DFT results

NiP2O6 in P-1 was studied in HSE06, where its net magnetic moment μ equals 0.22 μ_B/atom.

Within r²SCAN, Na₃Sr₂VO₆ in Fddd is found to have a net magnetic moment μ of 0.00 μ_B/atom.

B2 MnNi in Pm-3m (+2.4% biaxial strain in the (110) plane) was studied in r²SCAN (remark: not the ground state), where its net magnetic moment μ equals 0.00 μ_B/atom.

Mn₃SnC in Pm3̄m was studied in PBEsol, where its net magnetic moment μ equals 0.60 μ_B/atom. Experiment gives it a saturation moment per atom of 0.42 μB (perovskite, ferromagnetic, per Mn atom).

An atomically thin sheet of TiF₃ (+2% in-plane biaxial strain) was studied in PBEsol (remark: doubtful: a reported test of magnetic order or of stability may not show what is said of it), where its net magnetic moment μ equals 0.25 μ_B/atom.

Li2CoCl4 in Cmmm (+0.5% uniaxial strain along [010]) was studied in LDA (VWN)+U, where its net magnetic moment μ equals 0.43 μ_B/atom. Experiment gives unstrained Li2CoCl4 (Cmmm) a saturation moment per atom of 0.34 μB (powder, in a saturating field, 2.5 K, SQUID magnetisation at 70 kOe).

TiRuO₄ in Pmn2₁ was studied in PBE, where its net magnetic moment μ equals 0.03 μ_B/atom.

Li₂MnTa₃O₈ in R3m (+1% [0001] uniaxial strain) was studied in rSCAN, where its net magnetic moment μ equals 0.32 μ_B/atom.

Within PBE+U, BaCr₄O₈ in R3̄ is found to have a net magnetic moment μ of 0.77 μ_B/atom.

Within WC, MnCo2Ge in Fm-3m (on the lattice of MnCo2Si) is found to have a net magnetic moment μ of 1.25 μ_B/atom. In experiments on unstrained MnCo2Ge (Fm-3m), the saturation moment per atom is 1.232 μB.

Within PBEsol, Sb₂RuFeO₆ in C2/m is found to have a net magnetic moment μ of 0.42 μ_B/atom.

An atomically thin sheet of FeCl₂ was studied in revPBE, where its net magnetic moment μ equals 1.33 μ_B/atom.

RuCoPtCu in P4mm was studied in PBEsol (remark: doubtful), where its net magnetic moment μ equals 0.09 μ_B/atom.

RhCo in Fd3̄m was studied in r²SCAN, where its net magnetic moment μ equals 1.25 μ_B/atom.

Within WC, Zr2Fe3Ge in P63/mmc is found to have a net magnetic moment μ of 0.67 μ_B/atom.

VNiP in F4̄3m was studied in r²SCAN, where its net magnetic moment μ equals 0.67 μ_B/atom.